First-principles data

Rb5K3S4 (Pm) by DFT-LDA → calculated minimum direct band gap 2.163 eV
CdHg3S3Te (Pmn21) by r2SCAN meta-GGA (remark: without LO-TO splitting) → highest optical phonon frequency at Γ 272 cm⁻¹
Sc3In2Al2N7 (R-3m), -2% biaxial strain in the (0001) plane by TASK → calculated band gap Eg 1.26 eV
KLaSe2 (P63/mmc) by BEEF-vdW → C13 17.26 GPa, C33 50.04 GPa, C44 15.63 GPa, νH 0.258, isotropic aggregate VP 3.662 km/s, polycrystalline shear wave velocity 2.091 km/s
GaAl2As3 (I-4m2), +2.4% biaxial strain in the (110) plane by DFT-LDA → atomic volume 22.9 Å3/atom
BaPdP (P63/mmc) by WC → bulk modulus K 79 GPa
TiMnAl2 (P4/mmm) by HSE06 hybrid DFT → net spin moment 1.17 μB per atom
Zr2MoPd (P4/mmm) by RPA@r2SCAN → enthalpy of formation -0.41 eV atom⁻¹
MgHfO3 (R3c) by DFT (PBEsol) → enthalpy of formation -3.30 eV atom⁻¹
ScGaN2 (P1) by DFT (PBEsol) → average ε∞ 6.553, directionally averaged long-wavelength refractive index 2.560
NaMgBN2 (I-4m2) by GW (G0W0 from r2SCAN) → calculated minimum direct band gap 4.974 eV
ScGaAl (Pmma) by HSE06 hybrid DFT → DOS near EF (about ±0.2 eV) 0.311 states/eV per atom
HfTaTi2N4 (I4/mmm) by N12 → DOS near EF (about ±0.2 eV) 0.436 states/eV per atom
BaSr2CaTe4 (Cmmm) by SevenNet-0 (machine-learned potential) → modulus of rigidity (Hill average) 14.05 GPa, modulus of elasticity (Hill average) 36.16 GPa, highest zone-center phonon frequency of the computed cell 136.8 cm⁻¹, Ba3CaTe4–Sr3CaTe4 mixing energy (Cmmm endmembers as reference) -4.181 meV/atom, νH 0.287, isotropic aggregate VP 3.171 km/s
Cd2PbSe2S2 (Fmm2) by r2SCAN meta-GGA (remark: without LO-TO splitting) → highest optical phonon frequency at Γ 287 cm⁻¹
Cs3Ag3P2 (R-3m) by BLYP (remark: doubtful: it relaxed to a cell whose proportions differ from the given one's by over 8%) → enthalpy of formation -0.42 eV atom⁻¹
InAl3P2As2 (Pmm2), on the lattice of GaAl3P2As2 by WC → calculated band gap Eg 1.19 eV
Rb2CdF4 (I4/mmm) by DFT (PBEsol) → bulk modulus K 41 GPa
γ-Ni2SiO4, +1.6% biaxial strain in the (110) plane by HSE06 hybrid DFT → net spin moment 0.57 μB per atom
Ni9GaGe2 (P-3m1) by r2SCAN meta-GGA → enthalpy of formation -0.26 eV atom⁻¹
CsScSe2 (P-3m1) by PBEsol on HSE06 bands with spin–orbit coupling → orientation-averaged electron mobility at room temperature 30.72 cm²/Vs, mobility of electrons within the basal plane at room temperature 33.64 cm²/Vs, μn (∥ c, T = 300 K) 24.89 cm²/Vs, μp at room temperature (isotropic average) 34.66 cm²/Vs, hole mobility in the ab plane at room temperature 48.27 cm²/Vs, μh along c at room temperature 7.424 cm²/Vs
HgO (R3m) by r2SCAN meta-GGA → atomic volume 17.3 Å3/atom; vs expt.: HgO (Imm2): volume 16.13 Å³/atom (diffraction)
Zn6S5Te (Cm), +2% uniaxial strain along [010] by DD-RSH-CAM → calculated minimum direct band gap 2.382 eV
K2CdSiTe4 (I-42m), +3.6% shear strain between [110] and [001] by r2SCAN meta-GGA → frequency of the lowest Γ-point optical mode (negative values denote imaginary frequencies) 45.22 cm⁻¹, average ε∞ 6.035, directionally averaged long-wavelength refractive index 2.457